First-principles data

| crystal | space group | system | method | remark | result | experiment |
|---|---|---|---|---|---|---|
| Sc5GaN6 | C2/m | - | GGA-PBE | - | ρ 4.643 g/cm3; average nearest-neighbor distance 2.220 Å; unit-cell parameter a 16.38 Å; b-axis length 3.168 Å; c 5.513 Å; ∠(a, c) of the conventional cell 108.8 ° | - |
| monoclinic BaBiO3 | C2/m | +1% isotropic strain within the (100) plane | GGA-PBE | - | first-shell O bond distance (max.) 2.337 Å; out-of-plane strain ε⊥ for the (100) orientation -0.668 % | - |
| Ru3Co | Imm2 | - | PET-OMat-S (machine-learned potential) | - | V/N 13 Å³ per atom | - |
| HfSn3Se8 | Pm-3m | - | r²SCAN | - | density of states N(E) averaged over approximately EF ± 0.4 eV 0.738 states/eV per atom | - |
| PbTiO3 | Pm-3m | in the unit cell of PbSnO3 | rev-vdW-DF2 | doubtful | effective mass of electrons 0.73 m₀ | - |
| MnSnCl6 | R3 | +3% isotropic strain within the (0001) plane | rev-vdW-DF2 | doubtful | directional harmonic mean hole mass ⟨1/mh*⟩⁻¹ 5.138 m₀ | - |
| Ca3ZnO4 | Pm-3m | - | rigid-ion Morse (force field) | - | shear modulus (VRH average) 70.61 GPa; Hill-averaged Young's modulus 178.3 GPa; c11 269.7 GPa; c12 52.59 GPa; c44 52.58 GPa | - |
| TiCl3 | - | ultrathin sheet, in the unit cell of AlCl3 | GGA-PBE | - | average nearest-neighbor distance 2.423 Å; out-of-plane distance between the outermost atoms 2.834 Å; average nearest-neighbor distance at the 6-coordinate Ti site 2.423 Å | - |
| B1 GeC | - | - | PBE+D3(BJ) | - | ρ 6.870 g/cm3; average nearest-neighbor distance 2.171 Å; unit-cell parameter a 4.342 Å; minimum pair distance r_min around Ge sites 2.171 Å | - |
| cubic CuCr2O4 | - | - | PET-OMat-S (machine-learned potential) | - | V/N 11 Å³ per atom | CuCr2O4 (I41/amd): volume 10.10 Å³/atom (293 K, diffraction) |
| Mg2SnSiN4 | I-4 | -1.6% [001] uniaxial strain | DFT-LDA | - | effective mass of electrons 0.26 m₀ | - |
| HfTiMo2S8 | C2/m | - | r²SCAN | - | average nearest-neighbor distance at the 6-coordinate Mo site 2.430 Å | - |
| ZrTiN2 | P4/mmm | -0.8% isotropic strain within the (001) plane | GGA-PBEsol | - | lowest q = 0 optical phonon frequency ν_opt (minus sign if imaginary) 229.0 1/cm | - |
| AlGaN2 | P3m1 | - | HSE | - | calculated minimum direct band gap 3.909 eV | - |
| YIr5 | P6/mmm | - | r²SCAN | - | calculated electronic band gap 0.0 eV | - |
| Zn3Al2Ge3N8 | Pm | -2.4% uniaxial strain along [100] | MACE-MPA-0 (machine-learned potential) | - | V/N 12 Å³ per atom | - |
| TaVO4 | Cmmm | +1.6% isotropic strain within the (001) plane | GGA-PBE | - | first-shell Ta bond distance (max.) 2.019 Å; out-of-plane strain ε⊥ for the (001) orientation -0.982 % | - |
| 2H-LiNbS2 | - | 8 GPa | HSE06@PBE | - | calculated minimum direct band gap 2.061 eV | - |
| Ge3Si5 | Pmm2 | +1% isotropic strain within the (001) plane | GGA-PBEsol | - | V/N 21 Å³ per atom | - |
| Tl2SiF6 | Fm-3m | -3% isotropic strain within the (111) plane | GGA-PBEsol | doubtful | low-frequency dielectric constant 12 | - |
| Y2CdZrO6 | P2_1/c | uniaxial [100] strain of +3%, laterally clamped | HSE06@PBE | - | calculated electronic band gap 3.2 eV | - |
| CaCd2Sb2 | P-3m1 | - | GGA-PBEsol | - | c44 13.32 GPa; Poisson's ratio (Voigt–Reuss–Hill average) 0.312; polycrystalline P-wave velocity 3.443 km s⁻¹; vt (polycrystal) 1.798 km s⁻¹; elastic-constant Debye temperature TD 197.9 K | - |
| Cs2LiGaI6 | P4/mmm | - | PET-MAD-S 1.6 (machine-learned potential) | - | V/N 40 Å³ per atom | - |
| InS | - | ultrathin sheet, uniaxial ΔL/L0 = -0.75% along the in-plane direction orthogonal to a shortest lattice vector | PBE+SOC | - | electron affinity (EA) 4.1 eV | - |
| polar orthorhombic HfO2 | Pca2_1 | +1.5% isotropic strain within the (001) plane | rev-vdW-DF2 | - | directional harmonic mean hole mass ⟨1/mh*⟩⁻¹ 1.869 m₀ | - |
| AlPO4 | P63mc | +1.2% biaxial strain in the (0001) plane | PET-OMAD-S (machine-learned potential) | - | V/N 18 Å³ per atom | unstrained AlPO4 (P3121): volume 12.89 Å³/atom (diffraction) |
| SnGe | I-4m2 | - | GFN1-xTB (tight binding) | - | V/N 20 Å³ per atom | - |
| Cu3In2AlO6 | C2/m | - | GGA-PBEsol | - | shortest O–neighbor distance in the first coordination shell 1.805 Å; first-shell O bond distance (max.) 2.178 Å | - |
| WSSe | P-3m1 | - | PBE+D3(BJ) | - | shear modulus (VRH average) 46.47 GPa; Hill-averaged Young's modulus 111.3 GPa; c11 226.0 GPa; c12 44.00 GPa; c13 11.79 GPa | - |
| SiC | R-3m | -0.8% uniaxial strain along [11-20] | GGA-PBE | - | strain energy per atom 0.977 meV/atom; uniaxial stress σ (positive in tension) -3.519 GPa | - |
| KLaSi4 | Pmmm | - | GGA-PBEsol | - | density of states N(E) averaged over approximately EF ± 0.2 eV 0.328 states/eV per atom | - |
| ScGa2AlN4 | P-42m | - | SevenNet-l3i5 (machine-learned potential) | - | shear modulus (VRH average) 70.11 GPa; Hill-averaged Young's modulus 183.0 GPa; c11 214.5 GPa; c12 128.6 GPa; c13 128.3 GPa; c33 210.5 GPa | - |